{"compound": "C₁₂H₇F₄I₂NO", "space_group": "P1̄", "method": "r2SCAN+rVV10", "mean atomic volume [Å3/atom]": 12.6}
{"compound": "HoRu4B4", "space_group": "I41/acd", "method": "r2SCAN", "mean atomic volume [Å3/atom]": 11.5}
{"compound": "Mg₂Ni₃Ge", "space_group": "P6₃/mmc", "method": "r2SCAN", "mean atomic volume [Å3/atom]": 13.4}
{"compound": "Ca4PdAu", "space_group": "P4/mmm", "method": "r2SCAN", "mean atomic volume [Å3/atom]": 29.9}
{"compound": "EuBe₃O₄", "space_group": "P6̄2c", "method": "r2SCAN", "mean atomic volume [Å3/atom]": 10.1}
{"compound": "Sc₈Co₂Ru", "space_group": "C2/m", "method": "r2SCAN", "mean atomic volume [Å3/atom]": 19.4}
{"compound": "K₂Ag₂GeSe₄", "space_group": "Fddd", "method": "r2SCAN+rVV10", "mean atomic volume [Å3/atom]": 27.2}
{"compound": "germanous oxide", "space_group": "P2₁2₁2₁", "method": "r2SCAN", "mean atomic volume [Å3/atom]": 15.4}
{"compound": "lunar caustic phase II", "method": "r2SCAN", "mean atomic volume [Å3/atom]": 12.7, "measured": "volume 12.97 Å³/atom (diffraction)"}
{"compound": "MgZnMn₄S₈", "space_group": "I4̄m2", "method": "r2SCAN", "mean atomic volume [Å3/atom]": 18.8}
{"compound": "CsPaUO₆", "space_group": "Imma", "method": "r2SCAN", "mean atomic volume [Å3/atom]": 19.9}
{"compound": "C₁₉H₁₅NO₅", "space_group": "P1̄", "method": "r2SCAN+rVV10", "mean atomic volume [Å3/atom]": 9.4}